compound  symmetry  system  observed  method  remark  result
monoclinic NiAgCu₆  P2/m, no. 10  at 5 GPa  -  r2SCAN  -  atomic volume 11.7 Å3/atom
cubic MnFeRhGe  F4̄3m, no. 216  -  -  HISS  doubtful: the run may have ended in a false, metastable or unconverged electronic or spin state  magnetic moment 1.38 μB per atom
monoclinic C₃H₉ISn  P2₁/m, no. 11  at 3 GPa  -  HSE06+D3(BJ)  -  calculated lowest direct band-gap energy E_dir 4.666 eV
tetragonal Mn₂Au₃  I4/mmm, no. 139  biaxial ε∥ = +3%, (001) plane  -  LDA  -  atomic volume 16.0 Å3/atom
orthorhombic Co₃GeSi  Cmcm, no. 63  biaxial ε∥ = -1.6%, (001) plane  -  AM05  -  D(E) averaged from about 0.2 eV below to about 0.2 eV above EF 0.598 states/eV per atom; spin polarization near EF -12.65 %; highest spin moment of any atom 0.591 Bohr magnetons
tetragonal AuGaSnSe₄  I4̄, no. 82  -  -  HSE06  -  crystal density 6.178 g/cm3; mean nearest-neighbour distance 2.473 Å; lattice parameter along the a axis 5.830 Å; c-axis lattice parameter 11.09 Å; mean distance d_avg of the 4 nearest atoms from the Au site 2.618 Å
FeCoPtPd  Pmmm  -  -  MS2  -  magnetic moment 1.45 μB per atom
CaSbO3  R-3  -  -  HSE06  -  lattice parameter along the a axis 5.803 Å; c-axis lattice parameter 14.01 Å; crystal density 5.116 g/cm3; mean nearest-neighbour distance 2.090 Å; shortest Ca nearest-neighbour distance 2.321 Å; d_max from Ca to its first coordination shell 2.575 Å
Mn2N  P-31m  -  -  PBEsol  -  magnetic moment 1.15 μB per atom
monoclinic Cd₂Al₃GaS₈  C2, no. 5  -  -  PBEsol  -  ΔHf -0.90 eV per atom
rhombohedral Y₅Ti₃N₈  R3̄m, no. 166  C2/m-ordered, unlike-pair fraction 50%  -  HSE06  -  calculated bandgap 0.00 eV
monoclinic In₂BP₂As  Cm, no. 8  -  -  r2SCAN  -  atomic volume 21.0 Å3/atom
ScTi2BiO6  I4mm  -  -  PET-OMat-S (machine-learned potential)  -  lowest q = 0 optical phonon frequency ν_opt (minus sign if imaginary) 42.86 cm^-1
TiTe3  P4/mmm  +2% biaxial strain in the (110) plane  -  vdW-DF2  -  D(E) averaged from about 0.2 eV below to about 0.2 eV above EF 0.768 states/eV per atom; Fermi velocity averaged over the Fermi surface 5.184 10⁵ m/s; spin polarization near EF 61.20 %; highest spin moment of any atom 1.959 Bohr magnetons
hexagonal KCuSe  P6₃/mmc, no. 194  -  -  MS2  -  ΔHf -0.65 eV per atom
orthorhombic Ga₂B₄N₃As₃  Amm2, no. 38  -  -  HSE06+D3(BJ)  -  electron effective mass 0.46 mₑ
Rb2MgGeS4  I-42m  -  -  PBEsol  -  bulk elastic modulus 27 GPa
RbCd2Zn2As3  P-4m2  -  -  PBEsol  doubtful: the gap is so narrow that the bands may be inverted  electron effective mass 0.18 mₑ
orthorhombic InAl₃As₃P  Amm2, no. 38  shear strain of +3% between the [100] and [001] directions  -  PBE0  -  absorption edge at α = 10 μm⁻¹ 3.697 eV; R(589 nm) 24.08 %; real part of the complex refractive index at 589 nm 2.927; 589 nm extinction coefficient 0.000; real part of the complex refractive index at 193 nm 2.121; 193 nm extinction coefficient 3.007
hexagonal HfMnGaC  P6̄m2, no. 187  non-spin-polarized  -  PBEsol  -  D(E) averaged from about 0.2 eV below to about 0.2 eV above EF 0.910 states/eV per atom; energy referenced to the solution from a ferromagnetic initial guess 86.81 meV per Mn atom
Hf5MoNi4  P4/mmm  on the lattice of Hf5MoRu4  -  HISS  -  calculated bandgap 0.00 eV
hexagonal vanadium monoxide (VO)  P6̄2m, no. 189  -  VO (Fm-3m): volume = 8.57 Å³/atom (diffraction)  SevenNet-l3i5 (machine-learned potential)  doubtful: it relaxed to a cell whose proportions differ from the given one's by over 8%  atomic volume 11.6 Å3/atom
trigonal HgInTeI  P3m1, no. 156  biaxial ε∥ = +0.8%, (0001) plane  -  HSE06+D3  -  calculated lowest direct band-gap energy E_dir 1.260 eV; hole effective mass (harmonic mean over directions) 0.336 mₑ; E_strained − E_unstrained 0.751 meV/atom; avg. in-plane stress (+ = tension) 0.397 GPa
fct iron platinum  -  -  ordered moment = 2.8 μB (for Fe, by neutron diffraction, on a bulk sample)  PBEsol+SOC  -  D(E) averaged from about 0.2 eV below to about 0.2 eV above EF 0.677 states/eV per atom; highest spin moment of any atom 2.833 Bohr magnetons; max. abs. orbital moment on a single atom 0.062 Bohr magnetons